Calculated properties

Compound  Symmetry  System  Functional  Volume per atom [Å³ per atom]  lab value
LiCu2Sn  P63/mmc  -  r²SCAN  15.0  -
Ti6NbRh5  No. 71  -  r²SCAN  15.0  -
NaLi2Cu(CO3)(PO4)  No. 11  -  r²SCAN+U  10.4  -
BiCuOSe  No. 129  -  r²SCAN  17.3  -
MgGeF6  No. 148  -  r²SCAN  11.9  -
PtSnSi  No. 166  -  r²SCAN+rVV10  19.6  -
KTcO4  P21/c  -  r²SCAN+rVV10  17.2  KTcO4 (I41/a): volume 16.99 Å³/atom (diffraction)
RbLiCd3S4  No. 8  -  r²SCANh  24.8  -
wolframite-type MnMoO4  No. 13  -  HSE06  11.4  MnMoO4 (C2/m): volume 14.23 Å³/atom (diffraction)
rock salt KF  -  -  r²SCAN  18.8  volume 19.11 Å³/atom (diffraction)
InAsTe3  No. 160  -  vdW-DF-cx  28.6  -
rhombohedral double perovskite Ba2BiTaO6  -  without spin polarization  r²SCAN  15.8  -